Simulation summary

We ran SOGGA on Zr2PdAu3Al2 in P3m1 and found that its density of states within about 0.2 eV of the Fermi energy is 0.505 states/eV per atom.
We ran HSE06 on CuSc2GeO5 in P3m1 and found that its calculated electronic band gap is 0.00 eV.
Experimentally, unstrained Cu2ZnSiS4 (wurtz-stannite, Pmn21) has a band gap of 2.97 eV (300 K, indirect). We ran HSE06 on wurtzite-kesterite copper zinc silicon sulfide (-3% biaxial strain parallel to (001)) and found that its calculated electronic band gap is 3.13 eV.
We ran PBEsol on SnInPd3Ni3 in Pm (-1% biaxial strain parallel to (010)) and found that its cell volume per atom is 14.0 Å^3/atom.
We ran SG4 on Zn2RuZr3 in I4/mmm (I4/mmm atomic arrangement with 56% mixed pairs) and found that its calculated electronic band gap is 0.00 eV.
Experiment gives Pt3Mn (Pm-3m) an ordered moment of 3.6 μB (for Mn, 77 K, neutron diffraction with magnetization). When L12 Pt3Mn (moments at tetrahedral angles) is calculated with PBEsol, the highest spin magnetic moment among all atomic sites is 3.667 Bohr magnetons.
We ran HSE06 on Ca2SiS4 in P21/m (on the lattice of Sr2SiS4) (remark: doubtful) and found that its harmonic average of the effective mass of holes over crystal directions is 0.930 m0.
When Cu5Ta in C2/m is calculated with HSE06, the calculated electronic band gap is 0.00 eV.